{"formula": "6H-SiC", "sg": "P6_3mc", "xc": "r2SCAN", "bulk modulus [GPa]": 228, "experimental value": "bulk modulus = 218.4 GPa (6H, pressure derivative fixed at 4.19, XRD)"}
{"formula": "RhAuCu4", "sg": "Pmmm", "xc": "r2SCAN", "formation energy [eV/atom]": 0.02}
{"formula": "KLaSn2O6 (potassium lanthanum tin oxide)", "sg": "P4/mmm", "xc": "PBEsol+D3(BJ)", "mean electron effective mass [m_e]": 0.21}
{"formula": "AgGaS2 (silver gallium sulfide)", "sg": "P3m1", "xc": "LDA", "theoretical smallest direct gap [eV]": 0.974, "experimental value": "AgGaS2 (I-42d): band gap = 2.73 eV"}
{"formula": "Pd2Ni2In2BiSb", "sg": "Pm", "xc": "PET-OMat-S (machine-learned potential)", "lowest optical phonon at the zone centre (negative if imaginary) [cm⁻¹]": 42.80}
{"formula": "Ta-Nb-Co-Mo compound TaNbCo4Mo2", "sg": "P-4m2", "xc": "r2SCAN", "remark": "doubtful: a missing or small moment may come from starting with too little spin, or none", "formation energy [eV/atom]": 0.29}
{"formula": "VSe (vanadium selenide)", "sg": "P6_3/mmc", "case": "biaxial ε∥ = -1.2%, (10-10) plane", "xc": "PBEsol", "remark": "not the ground state", "net magnetic moment [μB/atom]": 0.99}
{"formula": "Mn3As", "sg": "Cmcm", "xc": "r2SCAN", "remark": "not the ground state", "lattice constant a [Å]": 3.876, "lattice constant b [Å]": 17.17, "lattice constant c [Å]": 3.793, "density [g/cm³]": 6.307, "mean distance to the nearest neighbour [Å]": 2.612, "experimental value": "a = 3.788 Å (diffraction cell quoted from ICSD 40437, on the paper's own axes)"}
{"formula": "HgZn3S4 (mercury zinc sulfide)", "sg": "P3m1", "case": "biaxial ε∥ = -1%, (0001) plane", "xc": "r2SCAN", "hole mass (harmonic mean over directions) [m_e]": 0.506, "energy relative to the unstrained cell [meV/atom]": 1.703, "mean in-plane stress, positive in tension [GPa]": -1.315}
{"formula": "C8H18N4O6", "sg": "P2_1/c", "xc": "HSE06+D3(BJ)", "theoretical smallest direct gap [eV]": 5.329, "hole mass (harmonic mean over directions) [m_e]": 4.796}
{"formula": "C10H8I2N2Pt", "sg": "C2/c", "case": "at 6 GPa", "xc": "rVV10", "lowest optical phonon at the zone centre (negative if imaginary) [cm⁻¹]": 23.61}
{"formula": "Bi2Te3-type In2Te3", "case": "+6.75% shear, axes [1-100] and [11-20]", "xc": "rVV10", "density of states within about 0.2 eV of the Fermi level [states/eV per atom]": 0.346, "energy relative to the unstrained cell [meV/atom]": 9.168, "shear stress [GPa]": 1.319}
{"formula": "Ta3Sc2S6 (tantalum scandium sulfide)", "sg": "R32", "xc": "HSE06", "theoretical band gap [eV]": 0.00}
{"formula": "Ti3IrCo2", "sg": "P-3m1", "xc": "SevenNet-l3i5 (machine-learned potential)", "volume [Å³/atom]": 14.0}
{"formula": "Co2AlSi2 (cobalt aluminum silicide)", "sg": "P-3m1", "case": "+2.25% shear, axes [1-100] and [11-20]", "xc": "vdW-DF2", "density of states within about 0.2 eV of the Fermi level [states/eV per atom]": 0.292}
{"formula": "Zn3STe2", "sg": "P1", "xc": "PBEsol", "formation energy [eV/atom]": -0.36}
{"formula": "Cr4Mg2CAs", "sg": "P-3m1", "xc": "PBEsol", "density [g/cm³]": 5.456, "mean distance to the nearest neighbour [Å]": 2.342, "lattice constant a [Å]": 2.851, "lattice constant c [Å]": 14.85, "mean distance from the Mg site to its 12 nearest neighbours [Å]": 2.840}
{"formula": "C4Te6", "sg": "P2_1/c", "xc": "MGGAC", "theoretical smallest direct gap [eV]": 0.740}
{"formula": "ZnAuSb (zinc gold antimonide)", "sg": "P6_3mc", "xc": "HSE03", "density of states within about 0.2 eV of the Fermi level [states/eV per atom]": 0.326}
{"formula": "Cd2Sn2PSb3", "sg": "C2", "case": "biaxial ε∥ = +1.2%, (001) plane", "xc": "r2SCAN", "lattice constant a [Å]": 14.22, "lattice constant b [Å]": 6.513, "lattice constant c [Å]": 6.313, "density [g/cm³]": 5.441, "mean distance to the nearest neighbour [Å]": 2.677, "shortest distance from Sn to its first shell of neighbours [Å]": 2.576}
{"formula": "RuPdGe2Si2", "sg": "R-3m", "xc": "PBEsol", "density of states within about 0.2 eV of the Fermi level [states/eV per atom]": 0.418}
{"formula": "Mn-Ga-Al-In compound Mn2Ga2AlIn", "sg": "Pmm2", "case": "Pmm2 ordered phase, 100% dissimilar pairs", "xc": "PBEsol", "volume [Å³/atom]": 16.6}
{"formula": "Mn2AlGaN (manganese aluminum gallium nitride)", "sg": "P4/mmm", "xc": "MACE-MPA-0 (machine-learned potential)", "bulk modulus [GPa]": 141}
{"formula": "TiMnTe8 (titanium manganese telluride)", "sg": "P422", "xc": "r2SCAN+rVV10", "density of states within about 0.2 eV of the Fermi level [states/eV per atom]": 0.426, "largest spin moment on one atom [μB]": 4.101}